PBE predicts that ZnRh2O4 (space group Fd-3m) (-2% biaxial strain in the (001) plane) has a density of 7.089 g/cm³, a mean distance to the nearest neighbour of 2.024 Å, a shortest distance from Rh to its first shell of neighbours of 2.052 Å, a longest distance from Rh to its first shell of neighbours of 2.065 Å and a strain normal to the (001) plane of 2.221 %.

r2SCAN predicts that monoclinic AuNaO₂ (space group C2/m) has a density of 7.866 g/cm³, a mean distance to the nearest neighbour of 2.111 Å, a lattice constant a of 6.534 Å, a lattice constant b of 3.021 Å, a lattice constant c of 6.115 Å and a β of the conventional cell of 118.2 °.

When TiNiGe (NiTiSi type, Pnma) is measured, the density is 7.11 g/cm³ (293 K, X-ray density, X-ray diffraction). PBEsol predicts that half-Heusler TiNiGe (space group F-43m) has a density of 6.796 g/cm³, a mean distance to the nearest neighbour of 2.423 Å, a lattice constant a of 5.595 Å and a mean distance from the Ge site to its 4 nearest neighbours of 2.423 Å.

PBE gives orthorhombic CuSnCd₂O₄ (space group Pmm2) a density of 6.478 g/cm³, a mean distance to the nearest neighbour of 2.091 Å, a lattice constant a of 3.762 Å, a lattice constant b of 7.798 Å, a lattice constant c of 4.116 Å and a mean distance from the Cu site to its 4 nearest neighbours of 1.990 Å.

PBEsol predicts that VMoN2 (space group P-3m1) has a density of 7.975 g/cm³, a mean distance to the nearest neighbour of 2.079 Å, a lattice constant a of 2.779 Å, a lattice constant c of 5.444 Å and a mean distance from the V site to its 6 nearest neighbours of 2.053 Å.

rev-vdW-DF2 predicts that monoclinic ScB₃N₄ (space group Pm) has a density of 3.384 g/cm³, a mean distance to the nearest neighbour of 1.561 Å, a lattice constant a of 4.464 Å, a lattice constant b of 2.652 Å, a lattice constant c of 5.529 Å and a β of the conventional cell of 90.53 °.

PBE+D3(BJ) predicts that rhombohedral AsSbSeTe₂ (space group R3m) has a density of 6.411 g/cm³, a mean distance to the nearest neighbour of 2.886 Å, a lattice constant a of 4.069 Å, a lattice constant c of 28.77 Å and a mean distance from the As site to its 6 nearest neighbours of 2.840 Å.

PBEsol gives cubic Be₄SeS₃ (space group P4̄3m) a density of 2.956 g/cm³, a mean distance to the nearest neighbour of 2.119 Å, a lattice constant a of 4.914 Å and a mean distance from the Be site to its 4 nearest neighbours of 2.128 Å.

When ZnGa2Se4 (I-4) is measured, the density is 5.21 g/cm³ (defect chalcopyrite, structure uncertain) and a = 5.496, c = 10.99 Å (thiogallate). r2SCAN predicts that defect chalcopyrite ZnGa2Se4 (space group I-4) has a density of 5.107 g/cm³, a mean distance to the nearest neighbour of 2.428 Å, a lattice constant a of 5.566 Å, a lattice constant c of 10.93 Å and a mean distance from the Zn site to its 4 nearest neighbours of 2.466 Å.

As measured, RuSb2 (Pnnm) has a density of 9.063 g/cm³ (loellingite, 298 K) and a = 5.951, b = 6.674, c = 3.179 Å (X-ray diffraction, on the paper's own axes). PBE predicts that marcasite-type RuSb₂ (space group Pnnm) has a density of 8.717 g/cm³, a mean distance to the nearest neighbour of 2.653 Å, a lattice constant a of 6.025 Å, a lattice constant b of 6.752 Å, a lattice constant c of 3.227 Å and a mean distance from the Sb site to its 4 nearest neighbours of 2.734 Å.

rev-vdW-DF2 gives rhombohedral Sn₂Si₃C₅ (space group R3m) a density of 4.757 g/cm³, a mean distance to the nearest neighbour of 1.873 Å, a lattice constant a of 3.093 Å, a lattice constant c of 48.24 Å and a mean distance from the Sn site to its first shell of neighbours of 2.117 Å.

PBE+D3(BJ) gives trigonal Re₂S₃Se (space group P3m1) a density of 8.720 g/cm³, a mean distance to the nearest neighbour of 2.415 Å, a lattice constant a of 3.143 Å, a lattice constant c of 12.19 Å and a mean distance from the Re site to its 6 nearest neighbours of 2.436 Å.

In the lab, MoN (B1 (rock-salt), Fm-3m) shows a = 4.21 Å (polycrystalline sputtered film, stoichiometric, X-ray diffraction). In the lab, MoN (hexagonal) shows a density of 9.2 g/cm³ (298 K). PBEsol gives B1-MoN a density of 9.222 g/cm³, a mean distance to the nearest neighbour of 2.147 Å, a lattice constant a of 4.294 Å and a mean distance from the Mo site to its 6 nearest neighbours of 2.147 Å.

As measured, OsMg2H6 (Fm-3m) has a = 6.683 Å (K2PtCl6 type, powder, X-ray and neutron diffraction). PBEsol predicts that cubic OsMg₂H₆ (space group Fm3̄m) has a density of 5.625 g/cm³, a mean distance to the nearest neighbour of 1.838 Å, a lattice constant a of 6.613 Å and a mean distance from the Mg site to its 12 nearest neighbours of 2.338 Å.

In the lab, unstrained HfSiO4 (hafnon, zircon type, I41/amd) shows a density of 7 g/cm³. PBE gives cubic HfSiO₄ (space group F4̄3m) (-1% biaxial strain in the (001) plane) a density of 3.223 g/cm³, a mean distance to the nearest neighbour of 1.681 Å, a shortest distance from Hf to its first shell of neighbours of 1.934 Å, a longest distance from Hf to its first shell of neighbours of 1.934 Å and a strain normal to the (001) plane of 1.528 %.

PBEsol predicts that orthorhombic MnCrTe₂ (space group Pmma) (started as Pmc21) has a density of 7.155 g/cm³, a mean distance to the nearest neighbour of 2.760 Å, a lattice constant a of 5.822 Å, a lattice constant b of 4.058 Å, a lattice constant c of 7.114 Å and a shortest distance from Cr to another atom of 2.754 Å.

In experiments on Co3Se4 (C2/m), a = 12.1, b = 3.57, c = 6.18 Å (powder, diffraction, on the paper's own axes). In experiments on Co3Se4 (bornhardtite, Fd-3m), the density is 6.17 g/cm³. PBEsol gives Co3Se4 (space group C2/m) a density of 7.635 g/cm³, a mean distance to the nearest neighbour of 2.345 Å, a lattice constant a of 11.54 Å, a lattice constant b of 3.518 Å, a lattice constant c of 6.051 Å and a β of the conventional cell of 119.3 °.

Measurements on BaCd (Pm-3m) find a = 4.215 Å (bcc). PBE predicts that BaCd (space group Pm-3m) has a density of 5.431 g/cm³, a mean distance to the nearest neighbour of 3.674 Å, a lattice constant a of 4.242 Å and a mean distance from the Ba site to its 8 nearest neighbours of 3.674 Å.

PBEsol predicts that TaW2 (space group Fmmm) has a density of 18.73 g/cm³, a mean distance to the nearest neighbour of 2.726 Å, a lattice constant a of 3.183 Å, a lattice constant b of 4.530 Å, a lattice constant c of 13.49 Å and a mean distance from the Ta site to its 8 nearest neighbours of 2.774 Å.

In the lab, unstrained OsNb3 (Pm-3n) shows a density of 11.59 g/cm³. PBE gives A15 OsNb₃ (-1% uniaxial strain along [001]) a density of 11.41 g/cm³, a mean distance to the nearest neighbour of 2.646 Å, a shortest distance from Os to its first shell of neighbours of 2.861 Å, a longest distance from Os to its first shell of neighbours of 2.890 Å and a mean transverse strain of 0.238 %.

PBEsol predicts that monoclinic HfGe₃Si₂N₈ (space group C2) has a density of 6.032 g/cm³, a mean distance to the nearest neighbour of 1.780 Å, a lattice constant a of 9.672 Å, a lattice constant b of 6.627 Å, a lattice constant c of 6.595 Å and a β of the conventional cell of 132.6 °.

PBE predicts that tetragonal Si₃Ge (space group P4̄m2) has a density of 3.080 g/cm³, a mean distance to the nearest neighbour of 2.386 Å, a lattice constant a of 3.913 Å, a lattice constant c of 5.526 Å and a mean distance from the Ge site to its 4 nearest neighbours of 2.414 Å.

r²SCAN+rVV10 gives orthorhombic ScBN₂ (space group Aem2) a density of 3.573 g/cm³, a mean distance to the nearest neighbour of 1.601 Å, a lattice constant a of 6.635 Å, a lattice constant b of 5.028 Å, a lattice constant c of 4.669 Å and a mean distance from the Sc site to its 3 nearest neighbours of 2.136 Å.

PBEsol gives AuInSe2 (space group P3m1) a density of 7.082 g/cm³, a mean distance to the nearest neighbour of 2.577 Å, a lattice constant a of 4.296 Å, a lattice constant c of 6.890 Å and a mean distance from the Se site to its 4 nearest neighbours of 2.639 Å.